According to DFT (LDA), GeSnO3 in R3m has a V/N of 13.1 Å^3/atom.
At the DFT (r2SCAN) level, MnPd5 in Amm2 shows a V/N of 14.9 Å^3/atom.
At the DFT (r2SCAN) level, HfCoC2 in P4/nmm shows a V/N of 9.9 Å^3/atom.
According to MACE-MPA-0 (machine-learned potential), Co4Pt5In in P4/mmm has a V/N of 14.3 Å^3/atom.
According to DFT-PBEsol, MgZnHfO4 in Cm has a V/N of 12.9 Å^3/atom.
According to DFT (r2SCAN), Li2YLuS4 in I-4m2 has a V/N of 20.0 Å^3/atom.
As measured, HgS (F-43m) has a volume of 25.05 Å³/atom (diffraction). According to DFT (LDA), rock-salt HgS in Fm-3m has a V/N of 19.9 Å^3/atom.
According to DFT (r2SCAN), CoRhCl6 in R-3 (at 6 GPa) (remark: doubtful: the run may have ended in a false, metastable or unconverged electronic or spin state) has a V/N of 18.3 Å^3/atom.
According to rev-vdW-DF2, AuGaSe2 in R-3m has a V/N of 24.5 Å^3/atom.
At the DFT-PBEsol level, LuScCu2O2Se2 in P4mm (-3% uniaxial strain along [110]) shows a V/N of 14.7 Å^3/atom.
At the PET-OMat-S (machine-learned potential) level, CoPtNi2Si5 in Imm2 (biaxial ε_∥ = +4.5%, (001) plane) shows a V/N of 13.9 Å^3/atom.
At the DFT-PBEsol level, Co7Ga in I4/mmm shows a V/N of 10.7 Å^3/atom.
According to DFT (r2SCAN), HfPd in P4/nmm has a V/N of 18.2 Å^3/atom.
At the r2SCAN+rVV10 level, Mo15Sn2Se19 in R-3c shows a V/N of 21.8 Å^3/atom.
Experiment gives ZnO (P63mc) a volume of 11.80 Å³/atom (diffraction). At the PBEsol+D3(BJ) level, rock-salt ZnO in Fm-3m shows a V/N of 9.5 Å^3/atom.
According to DFT (LDA), PtNi2Ge4 in R-3m (biaxial ε_∥ = +1.2%, (0001) plane) has a V/N of 15.0 Å^3/atom.